Task: estimate the r²SCAN+rVV10 shifted to the HSE06 gap result for C4H4N4Cl2 (space group P21/c).
Answer: n (λ = 589 nm, E at 10° to a) 1.72, n (λ = 589 nm, E at 33° to c) 2.00 and refractive index n_b at 589 nm 2.31

Q: What does r²SCAN+rVV10 shifted to the HSE06 gap give for Mg1 Te2 Zn1 (space group P3m1)?
A: The calculated energy difference ΔE (absorption onset minus band gap) is 0.06 eV, the photon energy hν at the 10 per micron onset of direct absorption is 3.47 eV, the absorption coefficient at 589 nm from direct transitions is 0.00 per μm and the limiting efficiency of a 0.5-micrometre-thick solar cell based on the direct absorption spectrum is 14.7 %.

Q: What does r²SCAN+rVV10 give for C15H19IN2O4S2 (space group P1)?
A: The cell volume per atom is 10.3 A^3/atom.
Experimentally, C15H19IN2O4S2 (P1) has a volume of 10.76 Å³/atom (193 K, diffraction).

Q: What does DFT-r2SCAN give for Al2 Au1 Ba2 (space group C2/c)?
A: The ε_1 at 633 nm is -0.11 and the imaginary permittivity ε″ at 633 nm is 16.

Task: estimate the DFT-r2SCAN result for C2 Sn1 V4 Zn1 (space group P-6m2).
Answer: plasma frequency ω_p 2.25 eV, rms electron group velocity at E_F 2.49 ×10⁵ m/s, bulk resistivity × electron mean free path 26.6 ×10⁻¹⁶ Ω m², lowest plasma frequency ω_p 0.89 eV, maximum plasma frequency 2.68 eV and ρλ product along the best axis 19.1 ×10⁻¹⁶ Ω m²

Q: What does DFT-r2SCAN give for Au5 Sb1 Si1 (space group P4/mmm)?
A: The plasma frequency ω_p is 5.45 eV, the rms electron group velocity at E_F is 9.44 ×10⁵ m/s, the bulk resistivity × electron mean free path is 16.3 ×10⁻¹⁶ Ω m², the lowest plasma frequency ω_p is 3.76 eV, the maximum plasma frequency is 6.12 eV and the ρλ product along the best axis is 13.3 ×10⁻¹⁶ Ω m².

Q: What does DFT-r2SCAN give for Cu3 O16 P4 Pb3 (space group C2/c)?
A: The elastic stiffness C46 is -10.3 GPa.

Q: What does DFT-HSE06 give for Hg1 N3 (space group P21/c)?
A: The calculated lowest direct bandgap is 3.14 eV, the calculated band gap including spin-orbit coupling is 3.02 eV and the calculated minimum direct band gap with spin-orbit coupling is 3.02 eV.

Task: estimate the DFT-r2SCAN result for O4 Rb1 Sb1 Tl2 (space group Cm).
Answer: effective mass of electrons 0.75 m_0

Q: What does DFT-r2SCAN give for Y4ZnN3 (space group P63/mmc)?
A: The shortest Y–N distance is 2.38 Å and the shortest Y–Zn distance is 3.14 Å.

Task: estimate the DFT-r2SCAN result for Br1 In1 O8 S2 (space group C2/m).
Answer: r2SCAN band gap without spin-orbit coupling 2.79 eV

Q: What does DFT-r2SCAN give for Pd5 Sr6 (space group Immm)?
A: The plasma frequency ω_p is 2.27 eV, the rms electron group velocity at E_F is 4.24 ×10⁵ m/s, the bulk resistivity × electron mean free path is 45.7 ×10⁻¹⁶ Ω m², the lowest plasma frequency ω_p is 2.15 eV, the maximum plasma frequency is 2.40 eV and the ρλ product along the best axis is 41.3 ×10⁻¹⁶ Ω m².

Task: estimate the DFT-r2SCAN result for Nb5W4Fe (space group P4/mmm).
Answer: maximum sphere-projected spin moment 2.10 Bohr magnetons

Task: estimate the r²SCAN+rVV10 result for Hg1 La1 Rb1 Se3 (space group Cmcm).
Answer: absolute value of eQV_zz/h at the lanthanum nucleus 23.6 MHz and highest NQR transition frequency for La 4.91 MHz

Task: estimate the r²SCAN+rVV10 result for Ac1 Ag1 Cl5 Tl1 (space group C2/c).
Answer: shortest Ag–Cl distance 2.57 Å, shortest Ac–Cl distance 2.85 Å and shortest Tl–Cl distance 3.08 Å

Q: What does r²SCAN+rVV10 give for Rb3ZnCl6 (space group Cmc21)?
A: The shortest Zn–Cl distance is 2.26 Å, the minimum Cl–Cl interatomic distance is 2.80 Å and the shortest Rb–Cl distance is 3.11 Å.

Q: What does DFT-r2SCAN give for La3 Ni4 O2 P4 (space group I4/mmm)?
A: The ε_1 at 633 nm is 0.46 and the imaginary permittivity ε″ at 633 nm is 5.5.

Q: What does r²SCAN+rVV10 give for Fe1 Ga1 Rb2 Se4 (space group Fddd)?
A: The shortest Fe–Se distance is 2.40 Å, the shortest Ga–Se distance is 2.41 Å and the shortest Rb–Se distance is 3.61 Å.

Q: What does DFT-r2SCAN give for Fe1 Ni1 Ta4 (space group I422)?
A: The imaginary part of the dielectric constant due to interband transitions at 0.5 eV is 105, the imaginary part of the dielectric constant due to interband transitions at 0.75 eV is 68, the imaginary part of the dielectric constant due to interband transitions at 1 eV is 46, the imaginary part of the dielectric constant due to interband transitions at 1.25 eV is 44, the imaginary part of the dielectric constant due to interband transitions at 1.5 eV is 34 and the imaginary part of the dielectric constant due to interband transitions at 2 eV is 29.

Task: estimate the DFT-r2SCAN result for gamma-K2CO3.
Answer: shortest C–O distance 1.29 Å and shortest K–O distance 2.62 Å

Q: What does DFT-r2SCAN give for In1 S2 Ti1 (space group C2/m)?
A: The CIELAB lightness L* is 72, the CIELAB a* is -1, the CIELAB yellow-blue coordinate b* is 5 and the metric chroma C*_ab is 5.

Q: What does DFT-HSE06 give for CsTlCrO4 (space group P21/m)?
A: The calculated band gap is 3.46 eV.

Task: estimate the DFT-r2SCAN result for Al4 Fe2 Sc1 (space group I4/mmm).
Answer: heat of formation -0.31 eV per atom

Task: estimate the DFT-r2SCAN result for Ca3 Ni2 Sb4 Zn2 (space group P-3m1).
Answer: orbital-resolved DOS at E_F for Ca 3d (eV⁻¹ per Ca atom) 0.18, orbital-resolved DOS at E_F for Ni 3d (eV⁻¹ per Ni atom) 1.05, orbital-resolved DOS at E_F for Zn 3d (eV⁻¹ per Zn atom) 0.010, orbital-resolved DOS at E_F for Sb 5s (eV⁻¹ per Sb atom) 0.008 and orbital-resolved DOS at E_F for Sb 5p (eV⁻¹ per Sb atom) 0.41

Q: What does r²SCAN+rVV10 give for Sr3ZnAl (space group Cmcm)?
A: The absorption cross section per unit volume of a small sphere in water from 400 to 700 nm is 37 μm²/μm³ and the absorption cross section per unit volume of a small sphere in water from 700 to 1350 nm is 7.0 μm²/μm³.

Q: What does DFT-HSE06 give for Cs2 K1 Na1 S2 (space group Ibam)?
A: The calculated band gap is 3.52 eV.

Task: estimate the DFT-r2SCAN result for Ge1 P2 Zr6 (space group P-62m).
Answer: ε_1 at 633 nm -6.1 and imaginary permittivity ε″ at 633 nm 30

Q: What does DFT-r2SCAN give for Fe2 Si2 Th1 (space group I4/mmm)?
A: The Fe-projected spin moment magnitude from a calculation with spin-orbit coupling is 2.30 Bohr magnetons.

Task: estimate the DFT-r2SCAN result for Ag1 Co2 Y6 (space group Immm).
Answer: Bader partial charge averaged over Y sites 1.08 e, Bader partial charge averaged over Co sites -2.10 e and Bader partial charge averaged over Ag sites -2.27 e

Task: estimate the DFT-r2SCAN result for P1 Sb2 Sc4 Se1 (space group P2/m).
Answer: Bader partial charge averaged over Sc sites 1.62 e, Bader partial charge averaged over Sb sites -1.56 e, Bader partial charge averaged over P sites -1.89 e and Bader partial charge averaged over Se sites -1.47 e

Task: estimate the DFT-r2SCAN result for Ba3 O7 Pu2 (space group I4/mmm).
Answer: cell volume per atom 17.9 A^3/atom

Q: What does DFT-r2SCAN give for Pt2 Sr1 Zn5 (space group Immm)?
A: The absorption cross section per unit volume of a small sphere in water from 400 to 700 nm is 23 μm²/μm³ and the absorption cross section per unit volume of a small sphere in water from 700 to 1350 nm is 3.9 μm²/μm³.